{"compound": "LiPt₅", "space_group": "No. 123", "method": "PET-OMat-S (machine-learned potential)", "G_Hill [GPa]": 49.38, "polycrystalline Young's modulus (Hill) [GPa]": 130.2, "elastic stiffness constant C11 [GPa]": 284.7, "elastic stiffness constant C12 [GPa]": 63.16, "elastic stiffness constant C13 [GPa]": 93.77, "elastic stiffness constant C33 [GPa]": 111.4}
{"compound": "ordered HgS₀.₅Se₀.₅", "space_group": "No. 59", "method": "MACE-MPA-0 (machine-learned potential)", "formation enthalpy [eV/atom]": -0.01}
{"compound": "AuCuIn₂Pd₆", "space_group": "No. 2", "method": "r²SCAN", "calculated band-gap energy [eV]": 0.00}
{"compound": "Cd₂PbSTe₂", "space_group": "No. 44", "system": "+0.5% biaxial strain parallel to (001)", "method": "HSE06", "calculated lowest direct bandgap [eV]": 1.894, "strain energy [meV/atom]": 0.122, "average of the two in-plane principal stresses (tension taken as positive) [GPa]": 0.154}
{"compound": "Ti6CrSb2", "space_group": "Amm2", "method": "PBEsol", "length of lattice vector a [Å]": 3.377, "b [Å]": 12.60, "cell length c [Å]": 7.257, "density ρ [g/cm³]": 6.267, "⟨dNN⟩ [Å]": 2.635, "shortest center-to-vertex distance in the Sb coordination polyhedron [Å]": 2.819}
{"compound": "CuInNi₂", "space_group": "No. 119", "method": "SevenNet-l3i5 (machine-learned potential)", "lowest ω_opt(Γ) (< 0 if imaginary) [cm⁻¹]": 106.8}
{"compound": "AsB₂P", "space_group": "No. 160", "system": "-2.4% biaxial strain parallel to (101̄0)", "method": "r2SCAN-L", "hole eff. mass (directional harmonic avg.) [m_e]": 0.253, "strain energy [meV/atom]": 19.08, "average of the two in-plane principal stresses (tension taken as positive) [GPa]": -10.22}
{"compound": "indium monoselenide", "system": "isolated sheet", "method": "LDA", "ionization energy [eV]": 6.20}
{"compound": "Li2HgSnS2Te2", "space_group": "Fmm2", "method": "r²SCAN", "mean atomic volume [Å^3/atom]": 27.5}
{"compound": "MoSeTe₃V", "space_group": "No. 156", "method": "SOGGA", "remark": "doubtful: it includes the strain energy of another functional's geometry", "formation enthalpy [eV/atom]": -0.36}
{"compound": "ordered In₀.₅Al₀.₅P₀.₅As₀.₅", "space_group": "No. 8", "method": "PBEsol", "mean atomic volume [Å^3/atom]": 24.0}
{"compound": "C₈H₅NiS₅", "space_group": "No. 4", "system": "at p = 6 GPa", "method": "r2SCAN+rVV10", "maximum local spin moment [μ_B]": 0.450}
{"compound": "Cu₄P₂Sc", "space_group": "No. 136", "method": "PET-OMat-S (machine-learned potential)", "elastic stiffness constant C44 [GPa]": 56.83, "polycrystalline Poisson's ratio ν (Hill average)": 0.307, "isotropic aggregate VP [km s⁻¹]": 5.694, "polycrystalline shear wave velocity [km s⁻¹]": 3.006, "Debye temperature derived from elastic moduli [K]": 420.8}
{"compound": "CoRu₅", "space_group": "No. 38", "method": "PET-OMat-S (machine-learned potential)", "mean atomic volume [Å^3/atom]": 13.3}
{"compound": "VNbC2", "space_group": "P-6m2", "system": "at 5 GPa", "method": "PBEsol", "density of electronic states g(E) within roughly 0.2 eV on either side of the Fermi level [states/eV per atom]": 0.482, "average electron speed at the Fermi level [10⁵ m/s]": 4.198}
{"compound": "vanadium dioxide(R)", "system": "uniaxially strained by -0.75% along [110]", "method": "r²SCAN", "density of electronic states g(E) within roughly 0.2 eV on either side of the Fermi level [states/eV per atom]": 0.457, "electron spin polarization in an energy window around EF [%]": 100, "maximum local spin moment [μ_B]": 1.125, "strain energy [meV/atom]": 0.933, "uniaxial tensile stress (negative in compression) [GPa]": -3.682}
{"compound": "Ba₂HO₃V", "space_group": "No. 71", "system": "at p = 6 GPa", "method": "PBEsol", "remark": "doubtful: it relaxed to a cell whose proportions differ from the given one's by over 8%", "magnetization M [μB per atom]": 0.00}
{"compound": "C₄H₁₀N₂O₂", "space_group": "No. 62", "system": "+0.8% biaxial strain parallel to (100)", "method": "PBEsol+D3", "calculated band-gap energy [eV]": 4.36}
{"compound": "GaLi₂RhSc₄", "space_group": "No. 166", "method": "MACE-MPA-0 (machine-learned potential)", "remark": "without LO-TO splitting", "highest optical phonon frequency at Γ [cm⁻¹]": 323}
{"compound": "Se₆Ti₂Zr", "space_group": "No. 12", "method": "HSE06+D3(BJ)", "remark": "doubtful: it includes the strain energy of another functional's geometry", "formation enthalpy [eV/atom]": -1.33}
{"compound": "Pd5Sn", "space_group": "Pmmn", "method": "revTPSS", "density of electronic states g(E) within roughly 0.4 eV on either side of the Fermi level [states/eV per atom]": 0.763}
{"compound": "YHfNi2", "space_group": "P4/mmm", "method": "MACE-MPA-0 (machine-learned potential)", "G_Hill [GPa]": 31.55, "polycrystalline Young's modulus (Hill) [GPa]": 85.29, "elastic stiffness constant C11 [GPa]": 164.5, "elastic stiffness constant C12 [GPa]": 75.34, "elastic stiffness constant C13 [GPa]": 53.93, "elastic stiffness constant C33 [GPa]": 167.4}
{"compound": "Au₆CuFe₂", "space_group": "No. 12", "method": "mBEEF", "density of electronic states g(E) within roughly 0.2 eV on either side of the Fermi level [states/eV per atom]": 0.613, "electron spin polarization in an energy window around EF [%]": -59.06, "maximum local spin moment [μ_B]": 3.291}
{"compound": "FeAs", "space_group": "I41md", "method": "MS1", "mean atomic volume [Å^3/atom]": 13.8, "experimental value": "FeAs (Pnma): volume 13.81 Å³/atom (diffraction)"}
{"compound": "MgAlInS2Te2", "space_group": "C2", "method": "PBEsol", "remark": "without LO-TO splitting", "highest optical phonon frequency at Γ [cm⁻¹]": 432}
{"compound": "Ru2Al3", "space_group": "I4/mmm", "system": "-0.75% uniaxial strain along [100]", "method": "r2SCAN-L", "strain energy [meV/atom]": 0.735, "uniaxial tensile stress (negative in compression) [GPa]": -2.059}
{"compound": "Cs₂H₆NiPd", "space_group": "No. 164", "method": "MACE-MPA-0 (machine-learned potential)", "mean atomic volume [Å^3/atom]": 16.2}
{"compound": "HfRhCoGa", "space_group": "F-43m", "system": "+2.4% shear strain between [110] and [001]", "method": "r²SCAN", "density of electronic states g(E) within roughly 0.2 eV on either side of the Fermi level [states/eV per atom]": 0.280, "average electron speed at the Fermi level [10⁵ m/s]": 4.971, "electron spin polarization in an energy window around EF [%]": 89.89, "maximum local spin moment [μ_B]": 1.186}
{"compound": "ordered Cd₀.₇₅Mg₀.₂₅S₀.₅Te₀.₅", "space_group": "No. 160", "method": "r2SCAN+rVV10", "hole eff. mass (directional harmonic avg.) [m_e]": 0.310}
{"compound": "C₁₀H₁₀Cl₄N₂Pt", "space_group": "No. 12", "system": "at p = 3 GPa", "method": "r2SCAN+D3(BJ)", "d_max from H to its first coordination shell [Å]": 1.080, "volumetric change [%]": -10.31}
{"compound": "Pt3AuGa4", "space_group": "P4/mmm", "method": "PET-OMAD-S (machine-learned potential)", "remark": "doubtful: it relaxed to a cell whose proportions differ from the given one's by over 8%", "elastic stiffness constant C44 [GPa]": 19.17, "polycrystalline Poisson's ratio ν (Hill average)": 0.449, "isotropic aggregate VP [km s⁻¹]": 3.472, "polycrystalline shear wave velocity [km s⁻¹]": 1.059, "Debye temperature derived from elastic moduli [K]": 145.0}
{"compound": "In2TeSe", "system": "sheet", "method": "r²SCAN", "in-plane ⟨Y2D⟩ [N/m]": 48.72}